formula & space group & system & functional & result & expt. \\
\hline
aluminum phosphide (AlP) & No. 205 & - & revPBE & calculated largest gap near E$_F$ 1.177 eV; calculated HOMO-LUMO gap 1.177 eV & AlP (phase not stated): band gap = 2.5 eV (indirect, at low temperature) \\
BiSbN$_2$F$_2$ & No. 15 & - & DFT (LDA) & calculated largest gap near E$_F$ 1.609 eV; calculated HOMO-LUMO gap 1.609 eV & - \\
rock-salt rubidium iodide & No. 225 & neutral interstitial Cu, 32-atom cell & DFT-HSE06 & calculated largest gap near E$_F$ 2.837 eV; calculated HOMO-LUMO gap 0.847 eV; total spin moment per cell 1 μ_B; maximum local spin moment 0.242 μ_B & undoped RbI (Fm-3m): optical gap = 5.7 eV (lowest absorption peak) \\
zirconium titanate (ZrTiO$_4$) & No. 12 & - & HSE03 & calculated largest gap near E$_F$ 4.771 eV; calculated HOMO-LUMO gap 4.771 eV & ZrTiO4 (alloy, Pbcn): band gap = 3.65 eV (diffuse reflectance at room temperature) \\
hafnium silicate (HfSiO$_4$) & No. 65 & - & HSE06+D3(BJ)-ATM & calculated largest gap near E$_F$ 3.540 eV; calculated HOMO-LUMO gap 3.540 eV & HfSiO4 (amorphous): band gap = 6.0 eV \\
sodium bismuth titanate (NaBiTi$_2$O$_6$) & No. 12 & substitutional F on the O site (3-fold site), 1 in 18 & PBE+U & calculated largest gap near E$_F$ 2.517 eV; calculated HOMO-LUMO gap 0.357 eV & undoped Bi0.5Na0.5TiO3 (rhombohedral perovskite, R3c): band gap = 3.3 eV \\
TiSiO4 & Cmmm & - & DFT-HSE06 & calculated largest gap near E$_F$ 2.640 eV; calculated HOMO-LUMO gap 2.640 eV & - \\
boron arsenide (BAs) & - & neutral As vacancy in a sheet, 32-atom cell & PBE0@PBE & calculated largest gap near E$_F$ 1.746 eV; calculated HOMO-LUMO gap 1.746 eV; total spin moment per cell 1 μ_B; maximum local spin moment 0.163 μ_B & - \\
ZrS2 & P21/c & - & HSE03 & calculated largest gap near E$_F$ 1.121 eV; calculated HOMO-LUMO gap 1.121 eV & ZrS2 (P-3m1): band gap = 1.82 eV \\
Pb2Sn4S3Se3 & Pm & neutral S vacancy (site 1 of 3), 24-atom cell & r2SCANh & calculated largest gap near E$_F$ 0.870 eV; calculated HOMO-LUMO gap 0.870 eV & - \\
Cu$_2$AlGaSe$_4$ & No. 82 & neutral Cu-on-Al antisite defect, 40-atom cell & DFT-r2SCAN & calculated largest gap near E$_F$ 0.936 eV; calculated HOMO-LUMO gap 0.000 eV & undoped CuAl0.5Ga0.5Se2 (alloy): band gap = 2.21 eV (single crystal, 10 K, from A exciton series, wavelength-modulated reflectivity) \\
anti-Ruddlesden-Popper Ca$_4$Sb$_2$O & No. 139 & neutral O vacancy, 35-atom cell & DFT-PBEsol & calculated largest gap near E$_F$ 0.562 eV; calculated HOMO-LUMO gap 0.203 eV & - \\